monoclinic Co₂Pt₂PdNi in C2/m, monoclinic by DFT (PBE) → near-Fermi-level density of states (DOS, window half-width ≈ 0.2 eV) 1.095 states/eV per atom, spin polarization around the Fermi energy -59.91 %, largest atomic spin magnetic moment 1.938 μB
monoclinic ordered Mg₀.₅Cd₀.₂₅Hg₀.₂₅Te in Cm, monoclinic by DFT (r2SCAN) (remark: doubtful: it includes the strain energy of another functional's geometry) → ΔEf -0.71 eV per atom
LiCr2InF8 in I422 by DFT (PBE) → mean atomic volume 12.2 Å3/atom
cubic K₃W₄N₁₂ in Im-3m, cubic, external pressure of 8 GPa by PET-MAD-S 1.6 (machine-learned potential) → mean atomic volume 12.9 Å3/atom
rock-salt RbBr in Fm-3m, cubic, -3% uniaxial deformation along [001], cell otherwise fixed by DFT (PBEsol) (remark: doubtful: the result may have an error that comes from the set-up or the analysis) → harmonic mean of the directional hole effective masses 1.287 m_0
orthorhombic TiO₂ in Pnma, orthorhombic, +4.5% (010) biaxial strain, out-of-plane dimension fixed by DFT (PBEsol) → mean distance to the closest neighbouring atom 1.887 Å
tetragonal CaCdMnO₄ in I4mm, tetragonal by DFT (PBEsol) (remark: doubtful) → average electron effective mass 0.39 m_0
monoclinic SnC₃O₈ in C2, monoclinic by BLYP → theoretical energy gap 2.96 eV
TiNbAl4 in Amm2 by PW91 → mean atomic volume 16.5 Å3/atom
tetragonal CuZn₂GaS₄ in I-42m, tetragonal, +2% uniaxial deformation along [001], cell otherwise fixed by DFT (PBEsol) → average electron effective mass 0.15 m_0
trigonal MnZnO₂ in P3m1, trigonal, under biaxial strain of -3% in the (0001) plane by DFT (PBEsol) → (0001) out-of-plane strain 3.259 %
monoclinic ordered LiGa₀.₅Al₀.₅O₂ in C2/m, monoclinic, under biaxial strain of -3% in the (010) plane by DFT (PBEsol) → strain-induced change in total energy 16.75 meV per atom, mean in-plane stress (negative in compression) -10.59 GPa
fcc Ir in Fm-3m by DFT (PBE) → mean atomic volume 14.4 Å3/atom [experiment: volume 14.15 Å³/atom (diffraction)]
monoclinic BiSbSe₃ in C2, monoclinic by DFT (PBE) → average electron effective mass 0.28 m_0
rhombohedral ordered In₀.₆Ga₀.₂Al₀.₂Sb in R3m, rhombohedral by MACE-MPA-0+D3(BJ) (machine-learned potential) → mean atomic volume 32.3 Å3/atom
trigonal La₃YO₆ in P3m1, trigonal by DFT (PBE) (remark: doubtful) → harmonic mean of the directional hole effective masses 2.554 m_0
tetragonal Sr₂RuNbO₆ in P4/mmm, tetragonal by DFT (r2SCAN) (remark: doubtful: it includes the strain energy of another functional's geometry) → ΔEf -2.63 eV per atom
WMoN2 in P3m1, -2.4% biaxial strain in the (0001) plane by PET-OMat-S (machine-learned potential) → strain-induced change in total energy 29.24 meV per atom, mean in-plane stress (negative in compression) -19.70 GPa
cubic SrSi₂ by PET-OMat-S (machine-learned potential) → mean atomic volume 23.5 Å3/atom [experiment: volume 23.04 Å³/atom (diffraction)]
Ga4TeSe2S in P3m1, -2.4% biaxial strain in the (0001) plane by PBE+D3(BJ) (remark: without LO-TO splitting) → ω_max(Γ) 325 cm⁻¹
monoclinic Si₈C₇Ge in Pm, monoclinic by PET-OMAD-S (machine-learned potential) → arithmetic mean of the Voigt and Reuss shear moduli 141.2 GPa, Young's modulus (Voigt–Reuss–Hill average) 337.4 GPa, VRH Poisson's ratio 0.195, Vickers hardness predicted by an empirical model 21.32 GPa, aggregate compressional wave velocity VP 10.35 km/s, transverse sound velocity vt of the polycrystalline aggregate 6.372 km/s
monoclinic ordered CuIn₀.₅Ga₀.₅O₂ in P2/m, monoclinic by DFT (r2SCAN) → mean atomic volume 12.3 Å3/atom
orthorhombic TiV₂NbO₈ in Cmmm, orthorhombic by vdW-DF-cx → magnetic moment per atom 0.25 μB per atom
Ni5Ge2Si3 in C2/m by DFT (PBEsol) (remark: without LO-TO splitting) → ω_max(Γ) 385 cm⁻¹
hexagonal ordered Hf₀.₅Ti₀.₅N in P-6m2, hexagonal by PET-OMat-S (machine-learned potential) (remark: without LO-TO splitting) → ω_max(Γ) 569 cm⁻¹
tetragonal CaPb₂Sn₃O₉ in P4mm, tetragonal by DFT (PBEsol) → mean atomic volume 13.6 Å3/atom
trigonal Cd₃SeTe₂ in P3m1, trigonal, -1.2% [0001] uniaxial strain by HSE06@PBE → theoretical Eg (direct) 1.107 eV
hexagonal Hf₂Mo₂CN₃ in P-6m2, hexagonal, +3% [11-20] uniaxial strain by DFT (PBEsol) → average Poisson strain -0.677 %
rhombohedral Li₂MgSnGe₂ in R3m, rhombohedral, under biaxial strain of +1.6% in the (0001) plane by DFT (PBE) → mean atomic volume 22.0 Å3/atom
tetragonal ordered Hf₀.₅Ti₀.₅C in P4/mmm, tetragonal by PW91 → ΔEf -0.89 eV per atom
BaAl4Si3 in P4/mmm by PET-MAD-S 1.6 (machine-learned potential) → mean atomic volume 21.4 Å3/atom
monoclinic ordered Ga₀.₇₅Al₀.₂₅N in Cm, monoclinic, under biaxial strain of -1% in the (010) plane by DFT (PBE) → mean atomic volume 11.3 Å3/atom